Relaxed structures from a DFT study of interstitial Zn in Sb2S3 (Pnma)

They can include metastable forms and reference structures, such as a clean host or a free molecule. Learned potentials proposed many of the starting structures, and made any amorphous part.

A periodic cell (S36Sb24Zn, charge +2), relaxed in r2SCAN+rVV10:
61
Lattice="0 0 -11.2231 0 -11.4668 0 -11.522 0 0" pbc="T T T"
Sb -1.927 -6.99 -10.706
Sb -9.509 -6.906 -10.592
Sb -5.857 -6.915 -10.591
S -9.602 -1.408 -10.202
S -5.805 -1.411 -10.206
S -1.946 -1.406 -10.204
S -1.92 -9.191 -9.569
S -9.639 -9.125 -9.506
S -5.712 -9.122 -9.482
Sb -7.696 -2.528 -8.904
Sb -3.871 -2.495 -8.943
Sb -0.011 -2.494 -8.948
S -7.684 -6.258 -8.787
S -3.789 -6.245 -8.724
S -0.029 -6.245 -8.733
Zn -1.906 -5.555 -7.565
S -7.692 -0.522 -7.391
S -3.853 -0.5 -7.393
S -0.014 -0.503 -7.393
Sb -11.441 -8.338 -7.263
Sb -7.663 -8.315 -7.27
Sb -3.883 -8.345 -7.271
S -1.928 -3.427 -6.688
S -9.606 -3.447 -6.62
S -5.758 -3.447 -6.626
S -9.567 -7.22 -5.978
S -5.751 -7.225 -5.985
S -1.886 -7.214 -5.943
Sb -1.936 -1.1 -5.661
Sb -9.603 -1.181 -5.632
Sb -5.79 -1.183 -5.637
Sb -7.68 -4.522 -4.93
Sb -11.481 -4.557 -4.757
Sb -3.882 -4.556 -4.758
S -7.701 -10.058 -4.65
S -3.844 -10.031 -4.605
S -0.041 -10.019 -4.601
S -7.688 -2.281 -3.901
S -3.829 -2.265 -3.882
S -0.024 -2.261 -3.883
Sb -9.615 -8.925 -3.432
Sb -5.784 -8.924 -3.441
Sb -1.946 -8.958 -3.229
S -9.594 -5.188 -3.104
S -5.761 -5.197 -3.103
S -1.916 -5.205 -3.063
S -1.931 -10.984 -1.78
S -9.566 -10.918 -1.812
S -5.797 -10.919 -1.816
Sb -9.591 -3.167 -1.558
Sb -5.742 -3.17 -1.566
Sb -1.91 -3.165 -1.561
S -0.001 -8.052 -1.069
S -3.849 -8.045 -1.063
S -7.675 -7.968 -0.991
S -11.501 -4.268 -0.304
S -7.661 -4.297 -0.327
S -3.824 -4.27 -0.302
Sb -7.687 -10.348 -0.119
Sb -3.856 -10.32 -0.027
Sb -0.004 -10.312 -0.012

A periodic cell (S36Sb24Zn), relaxed in r2SCAN+rVV10 with forces of up to 0.21 eV/Å left:
61
Lattice="0 0 -11.2231 0 -11.4668 0 -11.522 0 0" pbc="T T T"
Sb -7.697 -10.26 -11.21
Sb -1.956 -6.799 -10.58
Sb -9.654 -6.819 -10.435
Sb -5.768 -6.832 -10.447
S -9.667 -1.411 -10.201
S -5.82 -1.43 -10.18
S -1.99 -1.407 -10.225
S -5.795 -9.147 -9.593
S -9.578 -9.125 -9.549
S -1.916 -9.02 -9.47
Sb -0.069 -2.6 -9.083
S -0.033 -6.073 -8.855
Sb -7.74 -2.558 -8.935
Sb -3.894 -2.535 -8.943
S -3.912 -6.207 -8.756
S -7.667 -6.211 -8.707
Zn -0.751 -7.825 -7.601
S -0.106 -0.62 -7.409
S -7.733 -0.538 -7.419
S -3.884 -0.527 -7.407
Sb -7.589 -8.193 -7.081
Sb -3.942 -8.219 -7.094
Sb -10.58 -9.473 -6.719
S -9.644 -3.486 -6.662
S -5.808 -3.435 -6.653
S -1.974 -3.471 -6.62
S -9.501 -7.226 -5.908
S -2.12 -7.122 -5.893
S -5.74 -7.047 -5.827
Sb -9.642 -1.21 -5.695
Sb -5.82 -1.173 -5.671
Sb -2.016 -1.201 -5.635
Sb -7.719 -4.553 -4.87
Sb -0.043 -4.569 -4.9
Sb -3.871 -4.546 -4.885
S -3.885 -10.013 -4.603
S -0.026 -10.09 -4.457
S -7.678 -10.009 -4.51
S -7.721 -2.273 -3.911
S -3.903 -2.262 -3.892
S -0.047 -2.312 -3.907
Sb -2.025 -8.854 -3.355
Sb -5.781 -8.912 -3.254
Sb -9.522 -8.876 -3.132
S -9.632 -5.173 -3.117
S -5.813 -5.183 -3.104
S -1.959 -5.163 -3.123
S -5.732 -10.955 -1.772
S -1.94 -10.877 -1.817
S -9.654 -10.941 -1.744
Sb -1.976 -3.103 -1.658
Sb -5.799 -3.159 -1.616
Sb -9.602 -3.127 -1.644
S -7.715 -8.063 -1.134
S -3.849 -7.993 -1.056
S -0.024 -7.949 -1.027
S -3.862 -4.236 -0.357
S -0.031 -4.19 -0.384
S -7.71 -4.247 -0.339
Sb -3.892 -10.251 -0.058
Sb -0.051 -10.215 -0.022

A periodic cell (S36Sb24Zn, charge +1, atomic moments summing to 0.5 μB), relaxed in r2SCAN+rVV10:
61
Lattice="0 0 -11.2231 0 -11.4668 0 -11.522 0 0" pbc="T T T"
Sb -9.599 -6.908 -10.506
Sb -5.772 -6.909 -10.512
Sb -1.93 -6.582 -10.481
S -5.787 -1.512 -10.159
S -1.962 -1.526 -10.176
S -9.62 -1.524 -10.136
S -9.608 -9.165 -9.505
S -5.755 -9.158 -9.497
S -1.91 -9.194 -9.349
Sb -3.911 -2.678 -8.888
Sb -7.694 -2.613 -8.86
Sb -11.491 -2.686 -8.839
S -11.52 -6.183 -8.732
S -7.684 -6.234 -8.743
S -3.829 -6.188 -8.729
Zn -1.942 -11.298 -8.568
S -3.817 -0.599 -7.397
S -0.057 -0.591 -7.402
S -7.684 -0.545 -7.371
Sb -11.518 -8.231 -7.236
Sb -7.665 -8.232 -7.199
Sb -3.801 -8.24 -7.242
S -9.645 -3.413 -6.659
S -1.917 -3.493 -6.553
S -5.726 -3.421 -6.633
S -1.899 -7.16 -5.934
S -9.571 -7.138 -5.927
S -5.744 -7.145 -5.934
Sb -9.52 -1.189 -5.57
Sb -5.854 -1.19 -5.57
Sb -1.929 -1.279 -5.44
Sb -11.504 -4.591 -4.859
Sb -3.86 -4.584 -4.863
Sb -7.676 -4.623 -4.781
S -7.699 -10.043 -4.586
S -3.866 -10.023 -4.603
S -0.02 -10.025 -4.599
S -11.51 -2.308 -3.856
S -3.849 -2.309 -3.851
S -7.698 -2.233 -3.946
Sb -9.635 -8.921 -3.339
Sb -5.766 -8.915 -3.348
Sb -1.941 -8.923 -3.339
S -1.911 -5.235 -3.121
S -9.55 -5.148 -3.077
S -5.798 -5.142 -3.078
S -9.605 -10.941 -1.784
S -5.755 -10.932 -1.785
S -1.929 -10.946 -1.816
Sb -1.898 -3.226 -1.635
Sb -5.784 -3.118 -1.455
Sb -9.546 -3.134 -1.449
S -0.011 -7.987 -1.052
S -7.677 -8.012 -1.012
S -3.82 -7.963 -1.04
S -11.502 -4.303 -0.324
S -7.654 -4.321 -0.258
S -3.799 -4.294 -0.307
Sb -11.517 -10.238 -0.093
Sb -3.857 -10.23 -0.103
Sb -7.685 -10.268 -0.013

A periodic cell (S36Sb24Zn), relaxed in r2SCAN+rVV10:
61
Lattice="0 0 -11.2231 0 -11.4668 0 -11.522 0 0" pbc="T T T"
Sb -7.639 -10.336 -11.151
Sb -3.802 -10.338 -11.16
Zn -5.722 -7.584 -11.012
Sb -9.58 -6.933 -10.424
Sb -1.867 -6.924 -10.408
S -5.756 -1.464 -10.22
S -1.903 -1.456 -10.198
S -9.632 -1.434 -10.218
Sb -5.712 -5.411 -9.709
S -5.733 -9.279 -9.39
S -9.508 -9.174 -9.41
S -1.926 -9.181 -9.432
Sb -11.52 -2.57 -8.965
Sb -7.678 -2.557 -8.998
Sb -3.851 -2.583 -8.962
S -11.485 -6.302 -8.678
S -7.784 -6.111 -8.41
S -3.636 -6.129 -8.424
S -11.504 -0.565 -7.416
S -7.671 -0.555 -7.409
S -3.839 -0.558 -7.405
Sb -7.567 -8.333 -7.236
Sb -3.822 -8.337 -7.201
Sb -11.46 -8.366 -7.137
S -1.905 -3.467 -6.659
S -9.574 -3.48 -6.636
S -5.745 -3.451 -6.625
S -9.567 -7.299 -5.872
S -5.69 -7.276 -5.858
S -1.844 -7.303 -5.864
Sb -9.587 -1.212 -5.675
Sb -5.754 -1.18 -5.674
Sb -1.913 -1.207 -5.682
Sb -11.493 -4.609 -4.918
Sb -7.661 -4.591 -4.906
Sb -3.811 -4.591 -4.902
S -11.51 -10.129 -4.559
S -7.683 -10.112 -4.526
S -3.81 -10.111 -4.519
S -11.5 -2.34 -3.917
S -7.669 -2.331 -3.894
S -3.811 -2.324 -3.903
Sb -9.589 -8.983 -3.327
Sb -5.75 -9.014 -3.265
Sb -1.891 -8.976 -3.335
S -9.583 -5.235 -3.146
S -5.728 -5.226 -3.14
S -1.88 -5.233 -3.148
S -9.601 -10.963 -1.72
S -5.728 -11.004 -1.705
S -1.847 -10.958 -1.719
Sb -9.605 -3.196 -1.669
Sb -5.714 -3.168 -1.692
Sb -1.836 -3.195 -1.664
S -7.647 -8.08 -1.004
S -3.804 -8.09 -1.011
S -11.475 -7.979 -0.896
S -11.48 -4.32 -0.356
S -7.655 -4.252 -0.383
S -3.768 -4.256 -0.394
Sb -11.484 -10.314 -0.019

A periodic cell (S36Sb24Zn, charge +1, atomic moments summing to 0.6 μB), relaxed in r2SCAN+rVV10:
61
Lattice="0 0 -11.2231 0 -11.4668 0 -11.522 0 0" pbc="T T T"
Sb -3.829 -10.204 -11.196
Sb -5.67 -6.815 -10.422
Sb -1.915 -6.825 -10.417
S -9.624 -1.48 -10.2
S -5.784 -1.406 -10.219
S -1.937 -1.404 -10.225
Sb -9.56 -6.766 -10.142
S -5.783 -9.111 -9.51
S -1.857 -9.114 -9.503
S -9.577 -9.103 -9.405
Sb -7.676 -2.571 -8.953
Sb -0.039 -2.565 -8.951
Sb -3.852 -2.511 -9.016
S -3.81 -6.226 -8.676
S -11.502 -6.205 -8.56
S -7.644 -6.199 -8.557
S -7.675 -0.575 -7.402
S -3.845 -0.561 -7.401
S -0.016 -0.57 -7.401
Sb -7.589 -8.368 -7.222
Sb -0.008 -8.373 -7.22
Sb -3.799 -8.301 -7.157
S -9.602 -3.489 -6.689
S -5.75 -3.537 -6.631
S -1.923 -3.531 -6.628
S -9.568 -7.382 -5.911
S -5.703 -7.171 -5.937
S -1.911 -7.178 -5.932
Sb -9.606 -1.25 -5.669
Sb -5.773 -1.233 -5.662
Sb -1.924 -1.229 -5.659
Sb -7.593 -4.595 -4.961
Sb -0.08 -4.585 -4.974
Sb -3.834 -4.607 -4.85
S -7.307 -10.152 -4.727
S -0.346 -10.118 -4.712
S -3.834 -10.027 -4.579
S -11.506 -2.351 -3.928
S -7.696 -2.355 -3.927
S -3.837 -2.345 -3.855
Sb -9.593 -9.358 -3.848
Sb -5.698 -8.879 -3.374
Sb -1.983 -8.858 -3.369
S -9.588 -5.212 -3.104
S -5.768 -5.221 -3.124
S -1.892 -5.228 -3.126
Zn -9.577 -7.301 -2.182
S -9.591 -11.03 -1.847
S -1.937 -10.863 -1.765
S -5.719 -10.866 -1.75
Sb -5.755 -3.177 -1.64
Sb -1.891 -3.186 -1.646
Sb -9.585 -3.183 -1.482
S -11.52 -7.928 -1.047
S -7.64 -7.924 -1.038
S -3.818 -7.902 -0.917
S -3.819 -4.263 -0.363
S -11.508 -4.308 -0.307
S -7.649 -4.298 -0.304
Sb -11.495 -10.246 -0.149
Sb -7.694 -10.236 -0.133

A periodic cell (S36Sb24Zn), relaxed in r2SCAN+rVV10:
61
Lattice="0 0 -11.2231 0 -11.4668 0 -11.522 0 0" pbc="T T T"
Sb -9.539 -6.881 -10.543
Sb -5.716 -6.914 -10.528
Sb -1.876 -6.887 -10.499
S -5.735 -1.465 -10.24
S -1.957 -1.489 -10.114
S -9.603 -1.365 -10.058
S -5.686 -9.187 -9.51
S -1.871 -9.182 -9.55
S -9.56 -9.136 -9.535
Sb -7.595 -2.642 -8.991
Sb -3.852 -2.591 -8.896
S -11.479 -6.257 -8.754
S -7.623 -6.281 -8.751
S -3.757 -6.267 -8.723
Sb -0.115 -2.627 -8.732
S -7.663 -0.626 -7.457
S -11.466 -0.56 -7.364
S -3.864 -0.542 -7.407
Sb -7.583 -8.353 -7.315
Sb -11.469 -8.314 -7.293
Sb -3.757 -8.298 -7.246
S -1.892 -3.419 -6.765
S -5.753 -3.507 -6.671
S -9.551 -3.547 -6.649
S -9.529 -7.282 -6.009
S -5.694 -7.245 -5.984
S -1.834 -7.235 -5.957
Sb -5.698 -1.228 -5.723
Sb -9.547 -1.286 -5.637
Sb -1.891 -1.218 -5.621
Sb -7.626 -4.695 -4.964
Sb -11.433 -4.679 -4.827
Sb -3.81 -4.655 -4.82
S -7.656 -10.08 -4.653
S -11.499 -10.077 -4.606
S -3.821 -10.061 -4.596
S -11.511 -2.356 -3.986
S -3.8 -2.333 -3.99
S -7.673 -2.462 -3.88
Sb -9.571 -8.89 -3.512
Sb -5.743 -8.959 -3.372
Sb -1.904 -8.929 -3.354
S -9.558 -5.391 -3.239
S -5.671 -5.255 -3.135
S -1.887 -5.245 -3.093
Zn -8.835 -3.578 -2.019
S -5.733 -10.968 -1.821
S -9.498 -10.866 -1.814
S -1.873 -10.949 -1.826
Sb -1.958 -3.254 -1.476
Sb -5.63 -3.235 -1.495
S -11.464 -7.977 -1.078
S -3.803 -8.04 -1.077
Sb -10.56 -1.982 -1.07
S -7.611 -8 -1.02
S -7.463 -4.33 -0.314
S -0.072 -4.255 -0.282
S -3.808 -4.417 -0.246
Sb -7.601 -10.285 -0.05
Sb -3.792 -10.307 -0.102
Sb -11.495 -10.236 -0.083

A periodic cell (S36Sb24Zn), relaxed in r2SCAN+rVV10:
61
Lattice="0 0 -11.2231 0 -11.4668 0 -11.522 0 0" pbc="T T T"
Sb -3.837 -10.327 -11.13
Sb -0.014 -10.335 -11.134
Zn -1.904 -7.574 -11.01
Sb -9.585 -6.921 -10.406
Sb -5.772 -6.931 -10.413
S -9.61 -1.45 -10.189
S -1.945 -1.463 -10.215
S -5.817 -1.43 -10.209
Sb -1.908 -5.407 -9.699
S -1.908 -9.274 -9.394
S -9.643 -9.173 -9.416
S -5.692 -9.171 -9.402
Sb -7.706 -2.565 -8.959
Sb -0.04 -2.579 -8.963
Sb -3.865 -2.548 -8.981
S -7.674 -6.3 -8.674
S -11.352 -6.125 -8.41
S -3.973 -6.098 -8.393
S -7.692 -0.564 -7.404
S -0.029 -0.557 -7.397
S -3.859 -0.548 -7.398
Sb -3.772 -8.316 -7.198
Sb -0.017 -8.337 -7.2
Sb -7.654 -8.362 -7.129
S -9.621 -3.466 -6.653
S -5.756 -3.478 -6.631
S -1.937 -3.446 -6.614
S -9.551 -7.299 -5.86
S -5.756 -7.287 -5.861
S -1.88 -7.271 -5.84
Sb -9.621 -1.208 -5.669
Sb -5.78 -1.211 -5.661
Sb -1.94 -1.172 -5.667
Sb -7.695 -4.605 -4.905
Sb -3.863 -4.583 -4.908
Sb -0.012 -4.587 -4.894
S -7.69 -10.122 -4.556
S -11.517 -10.113 -4.507
S -3.867 -10.102 -4.515
S -7.691 -2.332 -3.914
S -3.86 -2.328 -3.884
S -0.001 -2.32 -3.894
Sb -9.598 -8.98 -3.327
Sb -5.775 -8.981 -3.309
Sb -1.928 -9.014 -3.244
S -9.59 -5.23 -3.141
S -5.779 -5.229 -3.139
S -1.916 -5.224 -3.133
S -9.552 -10.954 -1.711
S -5.793 -10.957 -1.706
S -1.917 -11.005 -1.689
Sb -9.545 -3.192 -1.656
Sb -5.791 -3.193 -1.659
Sb -1.905 -3.166 -1.69
S -11.506 -8.091 -1.004
S -3.834 -8.078 -0.997
S -7.664 -7.974 -0.884
S -3.847 -4.255 -0.384
S -11.473 -4.249 -0.387
S -7.668 -4.315 -0.343
Sb -7.686 -10.315 -0.011

A periodic cell (S72Sb48Zn, charge +2), relaxed in r2SCAN+rVV10:
121
Lattice="0 11.4668 -11.2231 0 -11.4668 -11.2231 -11.522 0 -11.2231" pbc="T T T"
S -11.509 -0.523 -29.83
Sb -11.44 3.141 -29.708
Sb -9.605 -1.183 -28.073
S -7.671 1.414 -27.051
S -11.509 1.451 -27.013
S -7.68 -2.306 -26.322
Sb -9.599 2.552 -25.833
S -9.611 -5.226 -25.556
S -9.591 6.237 -25.515
S -9.56 0.55 -24.231
S -5.769 0.513 -24.232
Sb -9.621 -3.208 -24.038
Sb -5.778 -3.19 -23.987
S -11.515 -8.046 -23.477
S -7.661 3.458 -23.44
S -7.703 -4.309 -22.758
S -7.66 7.159 -22.757
S -11.514 7.187 -22.733
Sb -7.702 1.134 -22.511
Sb -3.835 1.142 -22.473
Sb -11.521 1.163 -22.447
Sb -9.418 -6.944 -21.823
Sb -5.943 4.524 -21.818
Sb -9.677 4.586 -21.654
S -5.776 -1.457 -21.398
S -9.592 -1.425 -21.403
S -1.92 -1.44 -21.391
S -9.586 10.011 -21.398
S -1.92 2.276 -20.756
S -9.621 -9.128 -20.679
S -9.631 2.288 -20.732
S -5.738 2.341 -20.672
Sb -11.513 -2.513 -20.156
Sb -7.693 -2.547 -20.113
Sb -3.841 -2.542 -20.13
Sb -11.517 8.925 -20.129
Sb -7.666 8.921 -20.114
S -7.628 -6.27 -19.965
S -7.732 5.201 -19.962
S -3.808 -6.269 -19.939
S -3.81 5.23 -19.923
S -7.686 -0.53 -18.6
S -3.851 -0.522 -18.607
S -7.674 10.937 -18.601
Sb -7.635 -8.316 -18.453
Sb -3.92 3.141 -18.489
Sb -7.725 3.151 -18.455
S -9.611 -3.462 -17.824
S -5.77 -3.455 -17.839
S -1.92 -3.442 -17.849
S -9.593 8.012 -17.841
S -5.751 8.005 -17.825
S -9.557 -7.228 -17.185
S -5.738 -7.204 -17.162
S -5.803 4.237 -17.185
S -9.623 4.263 -17.16
S -1.921 -7.192 -17.15
S -1.916 4.234 -17.141
Sb -1.918 -1.183 -16.861
Sb -9.578 -1.202 -16.839
Sb -5.753 -1.183 -16.849
Sb -5.778 10.265 -16.84
Sb -7.658 -4.558 -16.11
Sb -3.834 -4.573 -16.074
Sb -0.01 -4.573 -16.074
Sb -7.708 6.91 -16.11
Sb -11.478 -4.584 -15.946
Sb -3.889 6.882 -15.948
S -3.816 -10.062 -15.801
S -7.691 1.415 -15.827
S -3.849 1.451 -15.788
S -7.681 -2.306 -15.098
S -3.838 -2.301 -15.101
S 0 -2.301 -15.101
S -3.83 9.175 -15.068
Sb -5.76 -8.961 -14.581
Sb -9.607 2.506 -14.581
Sb -5.763 2.552 -14.61
Sb -1.923 -8.929 -14.54
Sb -1.92 2.503 -14.412
S -5.752 -5.226 -14.332
S -1.921 -5.221 -14.322
S -5.774 6.236 -14.294
S -1.921 6.225 -14.252
S -1.922 -10.955 -12.989
S -9.597 0.512 -13.01
S -5.802 0.549 -13.01
S -1.92 0.466 -13
Sb -9.59 -3.188 -12.763
Sb -5.744 -3.208 -12.815
Sb -1.921 -3.192 -12.8
Sb -1.922 8.286 -12.782
S -3.849 -8.046 -12.251
S -3.828 3.413 -12.264
S -0.008 3.416 -12.261
S -7.699 3.456 -12.22
S -3.831 -4.289 -11.533
S -0.009 -4.289 -11.533
S -3.85 7.188 -11.511
Sb -7.665 1.134 -11.288
Sb -0.006 -10.324 -11.249
Sb -3.849 1.161 -11.226
Sb -1.918 -6.999 -10.677
Sb -1.918 4.541 -10.527
Sb -5.68 4.585 -10.433
S -5.767 -1.425 -10.18
S -1.918 -1.431 -10.193
S -5.732 2.286 -9.512
S -1.92 2.277 -9.521
Sb -3.844 -2.513 -8.935
S -0.025 -6.238 -8.702
S -0.03 5.197 -8.714
Zn -1.916 -5.577 -7.557
S -3.828 -0.515 -7.381
S -0.007 -0.516 -7.38
Sb -3.823 3.162 -7.193
Sb -0.014 3.161 -7.191
S -1.919 -3.455 -6.65
Sb -1.917 -1.123 -5.657
S -0.027 1.403 -4.577
S -0.007 -2.291 -3.842

A periodic cell (S72Sb48Zn), relaxed in r2SCAN+rVV10:
121
Lattice="0 11.4668 -11.2231 0 -11.4668 -11.2231 -11.522 0 -11.2231" pbc="T T T"
Sb -10.48 2.037 -29.065
Sb -9.567 -1.206 -28.079
Sb -11.52 -4.572 -27.276
S -11.496 1.381 -26.85
S -7.528 1.448 -26.924
S -11.512 -2.313 -26.281
S -7.661 -2.294 -26.326
S -9.579 -5.224 -25.539
Sb -9.423 2.572 -25.521
S -9.604 6.242 -25.541
S -9.552 0.465 -24.211
S -5.648 0.498 -24.174
Sb -9.581 -3.19 -24.046
Sb -5.748 -3.207 -24.026
S -11.481 3.402 -23.525
S -7.666 3.359 -23.529
S -11.513 -4.245 -22.79
S -7.699 7.179 -22.754
S -7.66 -4.287 -22.746
Sb -3.84 1.17 -22.457
Sb -7.656 1.145 -22.398
Sb -11.495 -10.22 -22.345
Sb -9.594 4.542 -21.722
Sb -9.631 -6.819 -21.552
Sb -5.693 4.598 -21.615
S -5.735 -1.458 -21.38
S -1.914 -1.458 -21.396
S -9.573 -1.445 -21.396
S -9.612 10.019 -21.376
S -9.588 2.263 -20.761
S -9.535 -9.14 -20.705
S -5.804 2.291 -20.73
S -1.877 2.437 -20.583
Sb -11.513 -2.541 -20.156
Sb -11.521 8.851 -20.217
Sb -7.666 -2.561 -20.136
Sb -3.825 -2.556 -20.11
Sb -7.673 8.898 -20.109
S -3.784 -6.272 -19.976
S -11.512 -6.084 -19.964
S -11.499 5.176 -19.989
S -7.586 -6.266 -19.885
S -7.71 5.201 -19.939
S -3.918 5.217 -19.887
Zn -0.754 3.585 -18.754
S -0.04 -0.62 -18.591
S -11.52 -0.527 -18.616
S -7.671 -0.535 -18.609
S -3.831 -0.536 -18.591
S -7.673 10.923 -18.608
Sb -11.503 3.173 -18.428
Sb -7.74 3.192 -18.405
Sb -7.469 -8.248 -18.259
Sb -4.005 3.176 -18.278
S -9.602 -3.462 -17.856
S -5.754 8.018 -17.859
S -5.752 -3.452 -17.828
S -1.928 -3.465 -17.797
S -9.594 7.992 -17.837
S -1.85 -7.165 -17.165
S -9.364 -7.228 -17.071
S -5.54 -7.123 -17.079
S -9.637 4.291 -17.149
S -5.905 4.316 -17.09
S -2.171 4.274 -17.069
Sb -9.61 -1.194 -16.872
Sb -5.772 -1.185 -16.854
Sb -5.735 10.283 -16.87
Sb -1.943 -1.195 -16.822
Sb -11.519 -4.595 -16.114
Sb -3.835 -4.557 -16.064
Sb -7.673 6.897 -16.077
Sb -3.825 6.904 -16.081
Sb -7.674 -4.578 -16.049
S -3.745 -10.061 -15.789
S -11.513 1.407 -15.779
S -3.909 1.442 -15.785
S -7.738 1.421 -15.743
S -11.512 -2.336 -15.12
S -7.687 -2.303 -15.087
S -3.858 -2.294 -15.064
S -3.829 9.177 -15.09
Sb -2.011 2.615 -14.581
Sb -1.878 -8.965 -14.491
Sb -5.63 -8.944 -14.485
Sb -9.622 2.52 -14.49
Sb -5.829 2.536 -14.448
S -5.772 -5.22 -14.301
S -1.919 -5.221 -14.304
S -5.76 6.245 -14.314
S -1.908 6.249 -14.333
S -1.924 0.532 -13.076
S -5.78 0.486 -12.999
S -1.881 -10.932 -12.933
S -9.651 0.551 -12.92
Sb -9.592 -3.188 -12.819
Sb -5.775 -3.193 -12.793
Sb -1.921 -3.166 -12.832
Sb -1.932 8.283 -12.83
S -3.836 3.421 -12.285
S -3.788 -8.012 -12.163
S -7.661 3.43 -12.24
S -0.002 -7.952 -12.13
S -3.845 -4.272 -11.536
S -3.821 7.172 -11.545
S 0 7.194 -11.537
Sb -0.034 1.133 -11.321
Sb -3.844 1.155 -11.286
Sb -7.665 1.19 -11.2
Sb -1.886 -6.821 -10.497
Sb -5.783 4.547 -10.494
Sb -1.925 4.542 -10.506
S -5.763 -1.453 -10.159
S -1.92 -1.436 -10.191
S -5.705 2.272 -9.534
S -1.896 2.27 -9.548
Sb -3.83 -2.554 -8.932
S -3.821 -0.532 -7.395
Sb -3.738 3.2 -7.194
S -1.91 -3.475 -6.623
Sb -1.921 -1.198 -5.643

A periodic cell (S72Sb48Zn, charge +1, atomic moments summing to 0.5 μB), relaxed in r2SCAN+rVV10:
121
Lattice="0 11.4668 -11.2231 0 -11.4668 -11.2231 -11.522 0 -11.2231" pbc="T T T"
Sb -9.415 -1.217 -27.939
Sb -11.518 -4.604 -27.241
S -7.701 1.412 -26.999
S -11.499 -2.32 -26.256
S -7.661 -2.279 -26.342
Sb -9.616 2.521 -25.775
S -9.56 -5.202 -25.503
S -9.577 6.275 -25.528
S -9.602 0.522 -24.202
S -5.774 0.497 -24.198
Sb -9.55 -3.175 -23.95
Sb -5.743 -3.198 -23.92
S -11.502 -8.008 -23.485
S -7.676 3.433 -23.421
S -11.51 -4.285 -22.74
S -7.668 -4.32 -22.701
S -7.693 7.15 -22.703
Sb -11.51 -10.247 -22.501
Sb -3.857 1.214 -22.506
Sb -7.711 1.161 -22.441
Sb -9.575 -6.94 -21.745
Sb -5.787 4.532 -21.743
Sb -9.619 4.554 -21.643
S -1.922 -1.553 -21.354
S -9.599 -1.473 -21.377
S -5.772 -1.507 -21.33
S -9.59 9.96 -21.33
S -9.612 -9.17 -20.697
S -9.61 2.277 -20.684
S -5.752 2.301 -20.695
S -1.918 2.249 -20.56
Sb -7.704 -2.59 -20.083
Sb -7.655 8.877 -20.082
Sb -3.911 -2.642 -20.018
Sb -11.444 8.824 -20.01
S -7.678 -6.265 -19.932
S -3.84 -6.264 -19.91
S -7.683 5.206 -19.931
S -3.833 5.289 -19.891
Zn -1.923 0.158 -19.747
S -3.806 -0.573 -18.571
S -0.035 -0.569 -18.574
S -7.723 -0.544 -18.572
S -7.635 10.926 -18.576
Sb -3.814 3.201 -18.459
Sb -0.023 3.196 -18.457
Sb -7.69 -8.27 -18.396
Sb -11.517 3.191 -18.373
Sb -7.67 3.2 -18.397
S -9.641 -3.447 -17.825
S -5.748 -3.416 -17.833
S -5.72 8.021 -17.829
S -9.616 8.053 -17.842
S -1.919 -3.487 -17.742
S -9.597 -7.175 -17.141
S -5.767 -7.18 -17.12
S -1.92 -7.173 -17.118
S -9.596 4.287 -17.12
S -5.763 4.293 -17.141
S -1.917 4.258 -17.132
Sb -9.681 -1.152 -16.889
Sb -5.677 10.315 -16.892
Sb -5.942 -1.216 -16.709
Sb -1.918 -1.282 -16.626
Sb -11.52 -4.575 -16.106
Sb -3.843 6.892 -16.11
Sb -7.713 -4.614 -16.024
Sb -3.851 -4.603 -16.019
Sb -7.649 6.853 -16.023
S -3.842 -10.018 -15.76
S -11.518 1.448 -15.762
S -7.666 1.415 -15.775
S -3.833 1.416 -15.785
S -0.007 1.414 -15.785
S -7.702 -2.28 -15.115
S -3.823 9.142 -15.069
S -3.858 -2.32 -15.031
Sb -5.749 2.521 -14.551
Sb -5.754 -8.935 -14.48
Sb -1.919 -8.921 -14.488
Sb -9.612 2.532 -14.476
Sb -1.921 2.525 -14.526
S -5.801 -5.201 -14.28
S -1.92 -5.226 -14.284
S -1.922 6.194 -14.334
S -5.788 6.275 -14.307
S -1.921 -10.955 -12.996
S -9.593 0.493 -12.976
S -5.763 0.521 -12.981
S -1.92 0.507 -12.991
Sb -1.921 8.217 -12.897
Sb -1.919 -3.174 -12.766
Sb -9.623 -3.197 -12.699
Sb -5.811 -3.173 -12.725
S -3.864 -8.013 -12.267
S -7.685 3.431 -12.2
S -3.83 3.434 -12.209
S -0.009 3.434 -12.207
S -3.849 -4.283 -11.518
S -3.838 7.154 -11.527
S -0.004 7.157 -11.528
Sb -7.661 1.157 -11.224
Sb -3.836 1.167 -11.23
Sb -0.011 1.167 -11.231
Sb -1.919 4.533 -10.468
Sb -5.744 4.552 -10.421
Sb -1.919 -6.443 -10.342
S -5.76 -1.472 -10.155
S -1.919 -1.447 -10.182
S -5.754 2.273 -9.463
S -1.922 2.281 -9.463
Sb -3.822 -2.574 -8.921
Sb -0.015 -2.573 -8.921
S -0.003 -6.183 -8.67
S -0.001 5.203 -8.687
S -3.802 -0.535 -7.393
S -0.033 -0.535 -7.393
Sb -3.844 3.192 -7.151
S -1.92 -3.463 -6.583
Sb -1.917 -1.193 -5.582
S -0.017 -2.326 -3.841
